DFT (PBE) run on corundum-type Lu2S3, (0001)-oriented surface, slab thickness = 12.0 Å finished: ionisation energy = 7.13 eV
DFT-LDA run on BN (P-6m2), sheet, 3 layers finished: ionisation energy = 6.04 eV
DFT-LDA run on AsIn3Sb2 (I-4m2, tetragonal), (100)-oriented surface, slab thickness = 4.5 Å finished: ionisation energy = 4.99 eV
DFT (PBE) run on CuPt-ordered AlGaAs2 (R3m), (11-20) surface, 8.1 Å film finished: ionisation energy = 5.18 eV
PBE0@PBE run on rutile GeO2 (P42/mnm), (001) surface, 8.7 Å film finished: ionisation energy = 8.82 eV
r2SCAN meta-GGA run on GeO4Ti (Cmmm, orthorhombic), (100)-oriented surface, slab thickness = 9.6 Å finished: ionisation energy = 7.87 eV
r2SCAN+D3(BJ) run on SSeSn (Cm, monoclinic), two-dimensional (2D) nanosheet, 2 layers thick (remark: doubtful) finished: ionisation energy = 6.28 eV
r2SCAN meta-GGA run on ThCr2Si2-type BaP2Zn2, (100)-oriented surface, slab thickness = 7.9 Å finished: ionisation energy = 3.92 eV [observed: BaP2Zn2 (I4/mmm): ionisation energy 4.9 eV (powder, photoelectron yield spectroscopy)]